HSE06@PBE run on CaPb3I8, ultrathin sheet, both in-plane lattice constants changed by +1.5% finished: computed minimum direct band gap = 3.773 eV
HSE06@PBE run on Al2SiO5 [C2/c] finished: computed minimum direct band gap = 7.941 eV [measured: Al2SiO5 (Pnma): band gap 9.1 eV (single crystal, XPS valence edge plus core-level electron energy loss onset)]
HSE06@PBE run on α-quartz silicon dioxide [P3221], under uniaxial strain of -1.2% in the [0001] direction finished: computed minimum direct band gap = 7.995 eV [measured: unstrained SiO2 (P42/mnm): optical gap 8.75 eV (single crystal, 290 K, optical absorption threshold)]
B3LYP run on zirconium orthosilicate [F-43m], -1.5% equibiaxial strain in (110) finished: computed minimum direct band gap = 6.641 eV
DFT (LDA) run on NaMgAs [P4/nmm], uniaxially strained by -1.5% along [100], zero transverse strain finished: computed minimum direct band gap = 0.993 eV
HSE06@PBE run on Na4H3F [Pm-3m] finished: computed minimum direct band gap = 5.910 eV
DFT-HSE06 run on K2TiMoO6 [Amm2] finished: computed minimum direct band gap = 2.545 eV
rSCAN run on A-type yttria, at 3 GPa finished: computed minimum direct band gap = 5.125 eV [measured: Y2O3 (Ia-3) at ambient pressure: band gap 5.6 eV (approximate)]
DFT-PBE run on CsLaCl4 [R-3m] finished: computed minimum direct band gap = 4.022 eV
PBE+D3(BJ) run on CdPbO2 [P21/m] finished: computed minimum direct band gap = 0.831 eV
GW (G0W0 from PBEsol) run on cubic calcium tin oxide finished: computed minimum direct band gap = 4.590 eV
HSE06@PBE run on rhombohedral BiAlO3, +5.4% [0001]/[1-100] shear strain finished: computed minimum direct band gap = 3.953 eV
DFT-PBEsol run on YGa4N5 [C2/m] finished: computed minimum direct band gap = 1.601 eV
GW (G0W0 from PBE) run on Ga2InP3 [P3m1], -0.75% equibiaxial strain in (0001) finished: computed minimum direct band gap = 1.714 eV
MS2 run on ScGaAl2N4 [Cm] finished: computed minimum direct band gap = 3.315 eV
revTPSS run on GaAlSb2 [P3m1], under uniaxial strain of +0.75% in the [11-20] direction finished: computed minimum direct band gap = 0.372 eV